Zn2CdMgS4 in P3m1, No. 156 was studied in GLLB-SC, where its calculated band gap equals 3.16 eV.
Zn3Cd2SeTe4 in R3m, No. 160 (-1.6% uniaxial strain parallel to [1-100]) was studied in DFT (LDA), where its hole mass (harmonic mean over directions) equals 0.199 m_e.
TiWRu2 in P4/mmm (+1.5% biaxial strain in the (001) plane) was studied in DFT (PBE), where its calculated band gap equals 0.00 eV.
Al5PAs2Sb2 in R3m, No. 160 was studied in DFT (PBE), where its hole mass (harmonic mean over directions) equals 0.223 m_e.
Within WC, Sn2CuBi2Pd3 in Pmm2, No. 25 is found to have a density of states within about 0.2 eV of the Fermi level of 0.456 states/eV per atom.
In the lab, unstrained MgAg (Pm-3m) shows a density of 6.042 g/cm³ (single crystal, 298 K). Within DFT (PBE), B2 MgAg in Pm-3m (+1.5% biaxial strain in the (001) plane) is found to have a density of 5.861 g/cm³, a mean distance to the nearest neighbour of 2.898 Å, a shortest distance from Mg to its first shell of neighbours of 2.898 Å, a longest distance from Mg to its first shell of neighbours of 2.898 Å and a strain normal to the (001) plane of -1.873 %.
copper gallium oxide (CuGaO2) in P3m1, No. 156 was studied in DFT (r2SCAN) (remark: doubtful: it includes the strain energy of another functional's geometry), where its formation energy equals -1.19 eV/atom.
TiZrBa2O6 in Fm-3m, No. 225 was studied in MACE-MPA-0 (machine-learned potential), where its volume equals 14.2 Å³/atom.
PAsO4 in Pnma was studied in PBE+D3(BJ), where its lowest optical phonon at the zone centre (negative if imaginary) equals 40.21 cm⁻¹.
Within hybrid DFT (HSE06), Ga5AlN6 in P3m1, No. 156 is found to have a calculated smallest direct gap of 3.717 eV.
Within rigid-ion Morse (force field), TiZr2SiO8 in I-4, No. 82 is found to have a volume of 10.5 Å³/atom.
Measurements on Bi (R-3m) find a volume of 34.99 Å³/atom (4 K, diffraction). rhombohedral bismuth in R-3m, No. 166 was studied in DFT (PBEsol), where its volume equals 34.3 Å³/atom.